Mn3Al2Si (Cmmm, orthorhombic) / DFT (PBEsol) / formation energy -0.30 eV/atom
CoPt5 (C2/m, monoclinic), at 16 GPa / r2SCAN meta-GGA / volume 14.0 Å³/atom
cubic inverse perovskite Ca3GeO, +3% biaxial strain in the (001) plane / HSE06 hybrid DFT / onset of strong absorption (10 per μm) 1.612 eV / reflectance at 589 nm 35.65 % / refractive index at 589 nm 3.563 / extinction coefficient at 589 nm 1.152 / refractive index at 193 nm 0.843 / extinction coefficient at 193 nm 1.310
C6H2Br2N2O (P212121) / PET-OMat-S+D3(BJ) (machine-learned potential) (remark: doubtful: it relaxed to a cell whose proportions differ from the given one's by over 8%) / volume 14.2 Å³/atom [measured: volume = 13.87 Å³/atom (200 K, diffraction)]
ScIn3C3 (P63/mmc, hexagonal) / DFT (PBEsol) / hole mass (harmonic mean over directions) 0.178 m_e / shear modulus (Hill average) 73.79 GPa / Young's modulus (Hill average) 185.0 GPa / elastic constant C11 257.7 GPa / elastic constant C12 112.7 GPa
NaHCl2 (Pnnm, orthorhombic) / DFT (PBEsol) / electron effective mass 0.42 m_e
Pt8SeS7 (P1, triclinic), -1.6% uniaxial strain along [010] / HSE06 hybrid DFT / calculated band gap 1.13 eV
gamma-CuTi-type TiAg / PBEsol+DMFT / largest lasting moment of a d shell in the paramagnet 0.087 μB / largest instantaneous moment of a d shell 1.670 μB / mass enhancement of the quasiparticles 1.123
HoAs2O4I (P4/mmm, tetragonal) / r2SCAN meta-GGA / density of states within about 0.2 eV of the Fermi level 0.053 states/eV per atom / spin polarisation near the Fermi level -0.02 % / largest spin moment on one atom 3.885 μB
Ba2LaTaO6 (R-3, rhombohedral), +1.5% uniaxial strain along [1-100], other dimensions held / evGW0@r2SCAN / calculated smallest direct gap 5.489 eV
CaAl2SiO6 (Cc, monoclinic) / r2SCAN meta-GGA / calculated smallest direct gap 5.679 eV
Sc3NbMn4 (Pmmm, orthorhombic) / r2SCAN meta-GGA / magnetic moment 1.10 μB/atom
CoNi2Ge (P4/mmm) / MS-B86bl / calculated band gap 0.00 eV
HfTiPtS6 (P3m1) / HSEsol / calculated smallest direct gap 1.063 eV
U2SbN2 (P-3m1, trigonal) / DFT (PBEsol) / formation energy -1.11 eV/atom
Au6In2Ge (C2/m, monoclinic) / DFT (PBEsol) (remark: without LO-TO splitting) / highest zone-center phonon 148 cm-1
RbCdInCl6 (P312, trigonal) / optPBE-vdW / lowest optical phonon at the zone centre (negative if imaginary) 37.11 cm⁻¹
LuS2 (C2/m) / HSE06 hybrid DFT / bulk modulus 79 GPa
CaI2 (Pnma, orthorhombic) / HSE06 hybrid DFT / electron effective mass 0.70 m_e
W2GaC (R3m, rhombohedral) / r2SCAN meta-GGA / bulk modulus 207 GPa
WRu2Ni3Al4 (P4mm), +3% uniaxial strain along [110], other dimensions held / DFT (PBEsol) (remark: doubtful) / energy relative to the unstrained cell 11.49 meV/atom
Sc6IrCo5 (Cmmm, orthorhombic), +4.5% uniaxial strain along [001], other dimensions held / HSE06 hybrid DFT / density of states within about 0.4 eV of the Fermi level 0.352 states/eV per atom / spin polarisation near the Fermi level -11.77 % / largest spin moment on one atom 1.436 μB
SnO2 (Ama2, orthorhombic) / HSE06 hybrid DFT / onset of strong absorption (10 per μm) 4.362 eV / reflectance at 589 nm 5.927 % / refractive index at 589 nm 1.644 / extinction coefficient at 589 nm 0.000 / refractive index at 193 nm 1.328 / extinction coefficient at 193 nm 0.558 [measured: SnO2 (P42/mnm): refractive index = 1.997 (at 589 nm)]
WOBr2I2 (P1, triclinic) / M05-2X / calculated smallest direct gap 3.190 eV